## cubic Ti₂C, +1.6% (110) biaxial strain
PET-MAD-S 1.6 (machine-learned potential) results
mean atomic volume: 14 Å³/atom

## monoclinic Ba₂TiOF₆ (space group Cc), -1.5% [010] uniaxial strain
PET-OMat-S (machine-learned potential) results
mean atomic volume: 16 Å³/atom
experiment: unstrained Ba2TiOF6 (Cc): volume 15.49 Å³/atom (diffraction)

## orthorhombic hafnium zirconium niobium oxide (Hf₂ZrNbO₈) (space group Pmm2)
PBE results
mean atomic volume: 11 Å³/atom

## orthorhombic PdNi intermetallic (space group Pmmn), NM calculation
LDA results
mean atomic volume: 12 Å³/atom

## ZrO2 (space group Pca21), -1% biaxial strain in the (001) plane
rigid-ion Morse (force field) results
mean atomic volume: 11 Å³/atom
experiment: unstrained ZrO2 (Pca21): volume 11.28 Å³/atom (diffraction)

## Cs2AuBiBr6 (space group P4/mmm), at 3 GPa
WC results
mean atomic volume: 33 Å³/atom

## tetragonal chromium molybdenum oxide (Cr₃MoO₁₂) (space group P4mm)
r²SCAN results
mean atomic volume: 14 Å³/atom

## TiAl (space group P4/nmm), -0.5% uniaxial strain along [100]
vdW-DF-cx results
mean atomic volume: 16 Å³/atom